First-principles data

HISS gives the (110) surface of Ba2AuSb [Fm-3m] (11.5 Å film) a calculated Eg^dir of 1.011 eV.
HSE12+SOC predicts that a (11-20)-oriented surface of Al3InP2As2 [R3m, No. 160] (8.0 Å film) has a calculated Eg^dir of 2.477 eV.
PBEsol predicts that a (001)-oriented surface of Li4SeO5 [C2/c, No. 15] (7.8 Å film) has a calculated Eg^dir of 2.861 eV.
HSE12s predicts that a (11-20)-oriented surface of AuAgCa2As2 [P-6m2, No. 187] (4.4 Å film) has a calculated Eg^dir of 1.190 eV.
HISS+SOC gives Sn2MgO3 [Pmm2, No. 25] a calculated Eg^dir of 2.475 eV.
HSE06 gives pyrite-type GeN2 [Pa-3] a calculated Eg^dir of 4.427 eV.
HSE06 gives ScCuOS [P4/nmm] a calculated Eg^dir of 2.791 eV.
HISS gives a (110)-oriented surface of InTlF3 [C2/m, No. 12] (8.4 Å film) a calculated Eg^dir of 4.302 eV.
HISS predicts that CuAgO2 [P21/c, No. 14] has a calculated Eg^dir of 1.820 eV.
N12-SX gives the (100) surface of RbO4Br [Pnma] (9.4 Å film) a calculated Eg^dir of 5.780 eV.
sX-LDA predicts that hexagonal lanthanum(III) bromide has a calculated Eg^dir of 4.284 eV. Measurements on it find a band gap of 5.9 eV.
HSE06 gives a (11-20)-oriented surface of Ga3InBP5 [R3m, No. 160] (3.8 Å film) a calculated Eg^dir of 2.366 eV.